Simulation summary

Within DFT-r2SCAN, rhombohedral Cd2GeSe2Sn2Te3 (R3m) is found to have a formation energy from the elements of -0.38 eV atom⁻¹.
monoclinic Al2AsNZr5 (C2/c) was studied in DFT-r2SCAN, where its formation energy from the elements equals -1.02 eV atom⁻¹.
beta-cristobalite-type germanium oxide (I-42d) was studied in DFT-HSE06, where its formation energy from the elements equals -1.69 eV atom⁻¹. Measurements on GeO2 (phase not stated) find a formation enthalpy of -138.7 kcal/mol (crystalline).
monoclinic O6Sn2Th (C2/m) was studied in DFT-HSE06, where its formation energy from the elements equals -2.40 eV atom⁻¹.
monoclinic BiLaO4 (C2/c) was studied in DFT-r2SCAN, where its formation energy from the elements equals -2.16 eV atom⁻¹.
orthorhombic Rb2Te5 (P212121) was studied in r2SCAN+rVV10, where its formation energy from the elements equals -0.61 eV atom⁻¹.
Within rev-vdW-DF2, NaLa2BiSeS (P3m1) is found to have a formation energy from the elements of -1.56 eV atom⁻¹.
Within DFT-r2SCAN, tetragonal MnNi2Sc (P4/mmm) is found to have a formation energy from the elements of -0.34 eV atom⁻¹.
tetragonal Hf15O32Si (I-42m) was studied in DFT-r2SCAN, where its formation energy from the elements equals -3.70 eV atom⁻¹.
orthorhombic ordered Hf0.5Ti0.5O2 (P21212) was studied in r2SCAN+rVV10, where its formation energy from the elements equals -3.58 eV atom⁻¹. When HfTiO4 (orthorhombic alpha-PbO2 type, disordered, Pbcn) is measured, the formation enthalpy is -2034 kJ/mol (powder, 298 K, oxide-melt solution calorimetry with tabulated oxide enthalpies).
Within DFT-PBEsol, Tm2BeB3C2 (Pmc21) is found to have a formation energy from the elements of -0.52 eV atom⁻¹.
tetragonal AcNbO4 (I41/a) was studied in DFT-r2SCAN, where its formation energy from the elements equals -3.42 eV atom⁻¹.
monoclinic BaCsO20Rb5Si8 (Cm) was studied in DFT-r2SCAN, where its formation energy from the elements equals -2.78 eV atom⁻¹.
tetragonal As4BeGa2Sn (I-4) was studied in DFT-r2SCAN, where its formation energy from the elements equals -0.35 eV atom⁻¹.
tetragonal CuTa5W8 (P4/mmm) was studied in DFT-r2SCAN, where its formation energy from the elements equals -0.06 eV atom⁻¹.
Within r2SCAN+rVV10, rhombohedral Cu3IIn7Te12Tl (R3) is found to have a formation energy from the elements of -0.36 eV atom⁻¹.
Within DFT-r2SCAN, Ca2Ge3O8 (C2/m) is found to have a formation energy from the elements of -2.36 eV atom⁻¹.
Within DFT-r2SCAN, orthorhombic Ga3GeMgN5 (C2221) is found to have a formation energy from the elements of -0.66 eV atom⁻¹.
tetragonal silicon(IV) sulfide (SiS2) (I-42d) was studied in DFT-HSE06, where its formation energy from the elements equals -0.72 eV atom⁻¹. When SiS2 (Ibam) is measured, the formation enthalpy is -250 kJ/mol (298 K, thermochemical tables).
Within DFT-r2SCAN, rhombohedral stannous metaphosphate (SnP2O6) (R-3) is found to have a formation energy from the elements of -2.09 eV atom⁻¹.
Within DFT-r2SCAN, CrB3 (R-3m) is found to have a formation energy from the elements of -0.24 eV atom⁻¹.
monoclinic BrI2OTa (C2/m) was studied in HSE06+D3, where its formation energy from the elements equals -1.27 eV atom⁻¹.
Within r2SCAN+rVV10, BaSrPH (P21/c) is found to have a formation energy from the elements of -1.07 eV atom⁻¹.
Within DFT-r2SCAN, NaLaRh2O6 (Pmn21) is found to have a formation energy from the elements of -1.74 eV atom⁻¹.